Calculated properties

compound & space group & case & theory & remark & theoretical VBM–CBM gap [eV] & measured \\
\hline
tetragonal Al4P2AsSb & P-42m, No. 111 & - & DFT (PBE) & - & 0.58 & - \\
1T-SnSe2 & P-3m1 & -2.25% uniaxial strain along [0001], other dimensions held & PBE+D3(BJ) & - & 0.19 & unstrained SnSe2 (P-3m1): band gap 1.02 eV \\
3C-silicon carbide & F-43m, No. 216 & - & HSE06@PBE & - & 2.26 & band gap 2.39 eV (3C, 298 K) \\
rhombohedral MoRe3S4Te4 & R3m, No. 160 & +3% (0001) biaxial strain & r2SCAN meta-GGA & - & 0.00 & - \\
rock-salt magnesium sulphide & Fm-3m, No. 225 & - & GW (G0W0 from PBE) & - & 4.30 & - \\
NbSSe & - & nanosheet, isotropic in-plane strain of +0.75% & GFN1-xTB (tight binding) & - & 0.00 & - \\
CsGeBrI2 & P4/mmm & - & DFT (PBEsol) & - & 0.24 & - \\
Si7Ge & P-43m & -1.2% biaxial strain in the (001) plane & GW (G0W0 from PBE) & - & 0.76 & - \\
rhombohedral In3ScO6 & R3, No. 146 & sheared by +4.5% between the [1-100] and [11-20] axes & HSE03 & - & 3.21 & - \\
orthorhombic InGa2AlP4 & Amm2, No. 38 & -3% (100) biaxial strain & GW (G0W0 from PBE) & - & 1.54 & - \\
WSSe & - & nanosheet, isotropic in-plane strain of +2% & DFT (PBE) & - & 1.30 & - \\
trigonal germanium carbide & P3m1, No. 156 & -1.5% (0001) biaxial strain & r2SCAN meta-GGA & - & 2.10 & - \\
Sn5Si3 & P-43m & - & HSE06 hybrid DFT & - & 0.34 & - \\
orthorhombic TaSiGe & F222, No. 22 & - & MS2 & - & 0.00 & TaSiGe (phase not stated): band gap 0 eV (metallic, no gap) \\
SnHgS2 & R3m & on the lattice of PbHgS2 & r2SCAN+rVV10 & - & 0.73 & - \\
α-lead monoxide & P4/nmm, No. 129 & - & PBE0@PBE & - & 2.70 & band gap 1.8 eV (tetragonal alpha-PbO (litharge), single crystal, reflectivity) \\
monoclinic TiHfMoSi6 & P2, No. 3 & - & DFT (PBEsol) & - & 0.00 & - \\
monoclinic SnSi3O8 & P2/m, No. 10 & +1.6% (001) biaxial strain & GLLB-SC & - & 5.36 & - \\
W3VS8 & Pmm2 & -1.6% uniaxial strain along [100] & PBE+D3(BJ) & - & 0.00 & - \\
trigonal MgZnO2 & P3m1, No. 156 & - & HSE06@PBE & - & 3.23 & MgZnO2 (alloy, P63mc): band gap 4.5 eV (film) \\
tetragonal Ba2TiMnSb4 & I-4m2, No. 119 & sheared by +2.25% between the [110] and [001] axes & DFT (PBEsol) & doubtful & 0.00 & - \\
monoclinic Ge2SiN4 & Pm, No. 6 & -1% [010] uniaxial strain & GLLB-SC & - & 5.02 & - \\
rhombohedral BAlAsBi & R3m, No. 160 & at the lattice parameters of BAlAsSb & DFT (PBEsol) & - & 0.36 & - \\
FeSi-type cobalt monosilicide & - & sheared by +4.5% between the [001] and [110] axes & DFT (PBE) & - & 0.00 & - \\
tetragonal CdTeMoO6 & P-421m, No. 113 & - & rev-vdW-DF2 & - & 2.99 & band gap 3.59 eV (tetragonal) \\
tetragonal CaSnCl4 & P4/nmm, No. 129 & at the lattice parameters of CaGeCl4 & HSE06 hybrid DFT & - & 3.47 & - \\
Hf2ZrTiO8 & Pm & +4.5% biaxial strain in the (010) plane, other dimensions held & DFT (PBEsol) & - & 2.77 & - \\
rhombohedral MgHgS2 & R3m, No. 160 & -1.5% (0001) biaxial strain & DFT (PBEsol) & - & 0.73 & - \\
antiperovskite Rb3AuO & Pm-3m & - & HSE06 hybrid DFT & doubtful: the step to a band edge, which was taken from another method's bands, may not hold here & 1.02 & - \\
monoclinic HfPtSe4 & P2/m, No. 10 & +1.5% [001] uniaxial strain & GW (G0W0 from PBE) & - & 0.64 & - \\
trigonal HgZn3S3Se & P3m1, No. 156 & - & HSE06 hybrid DFT & - & 1.79 & - \\
TaNb2VO10 & Pm & at 6 GPa & PBE+U & - & 1.12 & - \\